Computed values

[MACE-MPA-0 (machine-learned potential)] B1 InN, -1.5% biaxial strain parallel to (001) (remark: without LO-TO splitting): maximum zone-center phonon frequency (no LO-TO splitting) = 273 cm⁻¹; vs experiment: InN (F-43m): highest zone-centre phonon = 457 cm⁻¹ (film, Raman scattering)
[rigid-ion Morse (force field)] NiO (R-3m), under uniaxial strain of -2.4% in the [0001] direction: strain energy = 4.785 meV/atom, axial stress under uniaxial loading (tensile positive) = -6.833 GPa
[PBE] Nb3TaO8 (C2/m): N(E) within ~0.4 eV of E_F = 0.469 states/eV per atom
[GLLB-SC] PbBaO3 (Imma), under uniaxial strain of -1.5% in the [100] direction: computed E_gap = 0.42 eV
[rev-vdW-DF2] Cd3SnSe3Te (P4mm): formation energy from the elements = -0.42 eV per atom
[PBEsol] Bi2Te2S, ultrathin sheet, both in-plane lattice constants changed by +2%: m_e* = 0.09 mₑ
[PBEsol] CrB2 (P6_3/mmc), at the lattice parameters of WB2: N(E) within ~0.4 eV of E_F = 0.521 states/eV per atom, isotropic shear modulus μ (Hill approximation) = 156.6 GPa, isotropic Young's modulus in the Voigt–Reuss–Hill (VRH) scheme = 340.7 GPa, c11 = 392.7 GPa, c12 = 44.76 GPa, c13 = 9.94 GPa; vs experiment: unstrained CrB2 (P6/mmm): shear modulus = 175 GPa (single crystal, 300 K, rectangular parallelepiped resonance), Young's modulus = 540 GPa
[PBEsol] BaCuF4 (Cmc21), -3% uniaxial strain along [001], other dimensions held: N(E) within ~0.4 eV of E_F = 0.324 states/eV per atom, strain energy = 5.341 meV/atom, axial stress under uniaxial loading (tensile positive) = -3.508 GPa
[PBEsol] GaCrCo2 Heusler alloy: bulk elastic modulus = 229 GPa
[PBEsol] SnPd (Pm-3m): mass density = 10.28 g/cc, mean NN distance = 2.869 Å, lattice constant a = 3.313 Å, shortest distance between palladium and a neighbouring atom = 2.869 Å
[PET-OMat-S+D3(BJ) (machine-learned potential)] ZnCdS2 (P3m1), -1.2% biaxial strain parallel to (0001): strain energy = 2.206 meV/atom, mean in-plane stress σ_∥ (positive = tensile) = -1.369 GPa
[PBE] Ni3PtSiGe3 (Pm): formation energy from the elements = -0.39 eV per atom
[PBEsol] CoSe (P6_3/mmc), pressurized to 3 GPa (remark: without LO-TO splitting): maximum zone-center phonon frequency (no LO-TO splitting) = 266 cm⁻¹
[PBEsol] fcc Ba: N(E) within ~0.2 eV of E_F = 1.668 states/eV per atom, isotropic shear modulus μ (Hill approximation) = 4.75 GPa, isotropic Young's modulus in the Voigt–Reuss–Hill (VRH) scheme = 12.04 GPa, c11 = 10.24 GPa, c12 = 7.75 GPa, c44 = 10.60 GPa; vs experiment: Ba (Im-3m): Young's modulus = 12.65 GPa (polycrystal, 298 K); Ba (bcc, Im-3m): shear modulus = 4.9 GPa
[GFN1-xTB (tight binding)] 8H-SiC (P6_3mc), under uniaxial strain of +0.75% in the [11-20] direction (remark: doubtful): m_e* = 0.54 mₑ; vs experiment: unstrained SiC (phase not stated): electron mass = 0.6 m_e
[r2SCAN] Rh2CoO4 (Fd-3m): lattice constant a = 8.505 Å, mass density = 7.097 g/cc, mean NN distance = 1.996 Å, minimum first-shell distance around O = 1.972 Å, longest center-to-vertex distance in the O coordination polyhedron = 2.054 Å; vs experiment: a = 8.495 Å (powder, diffraction)